Ag8 Cu1 in C2/m, No. 12, +3% (100) biaxial strain by PBEsol => average volume per atom 16.6 Å³/atom
AgPtB in P-3m1, -1% uniaxial strain along [11-20] by PET-OMAD-S (machine-learned potential) => average volume per atom 13.1 Å³/atom
MgCdScN in P2/m by PBEsol => average volume per atom 17.6 Å³/atom
Au1 K3 O2 Te1 Tl2 in P-4m2, No. 115 by LDA => average volume per atom 26.6 Å³/atom
zinc silicate-II by SevenNet-0 (machine-learned potential) => average volume per atom 11.8 Å³/atom; vs observed: Zn2SiO4 (R-3): volume 12.52 Å³/atom (diffraction)
F3 Pd1 Tl1 in Pm-3m, No. 221 by TM => average volume per atom 15.5 Å³/atom
Cu1 Ga1 Te4 Zn2 in I-42m, No. 121 by vdW-DF-cx => average volume per atom 28.0 Å³/atom
PbSn4HgSe6 in P2/m by optB88-vdW => average volume per atom 28.3 Å³/atom
Al1 Cl6 Ni1 in C2/m, No. 12, +1.5% (100) biaxial strain by rev-vdW-DF2 => average volume per atom 21.8 Å³/atom
In1 P1 Sc2 in R-3m, No. 166 by PBEsol => average volume per atom 21.2 Å³/atom
Al2 Se1 Te1 in P6_3mc, No. 186 by r²SCAN+D3(BJ) => average volume per atom 28.0 Å³/atom
SrCu in I4/mmm by vdW-DF-cx => average volume per atom 30.5 Å³/atom
C2H4N2Se2 in P2_1/c, No. 14 by r²SCAN+D3(BJ) => average volume per atom 13.4 Å³/atom
tetragonal spinel ZnV2O4, +3% (100) biaxial strain by MACE-MPA-0 (machine-learned potential) => average volume per atom 11.6 Å³/atom; vs observed: unstrained ZnV2O4 (Fd-3m): volume 10.62 Å³/atom (diffraction)
C26H16 in P-1, No. 2, external pressure of 2 GPa by LDA => average volume per atom 7.6 Å³/atom; vs observed: C26H16 (P-1) at ambient pressure: volume 9.36 Å³/atom (123 K, diffraction)
Cd1 Mg2 Te5 Zn2 in I-4m2, No. 119 by HSE06 => average volume per atom 32.0 Å³/atom
N4 Nb3 Ta1 in P2_1/m, No. 11 by r²SCAN => average volume per atom 10.8 Å³/atom
F6 Ga1 K1 Ni1 in P312, No. 149 by PBEsol+U => average volume per atom 14.8 Å³/atom
Cs3 Na1 Se4 in Immm, No. 71 by PBEsol+D3(BJ) => average volume per atom 36.4 Å³/atom
CaCdPH in P63mc by HSE06 => average volume per atom 19.2 Å³/atom
Ag6 Ge1 Rb2 Sn1 in R3m, No. 160 by r²SCAN => average volume per atom 26.9 Å³/atom
Al1 As3 Ga4 Sb2 in Imm2, No. 44, +1.5% (100) biaxial strain by r²SCAN => average volume per atom 25.7 Å³/atom
Cu2 Lu1 Si1 in Cmcm, No. 63, +1% (100) biaxial strain by PET-OMat-S (machine-learned potential) => average volume per atom 15.8 Å³/atom
Cd1 Na6 S4 in P6_3mc, No. 186 by PET-OMat-S (machine-learned potential) => average volume per atom 23.4 Å³/atom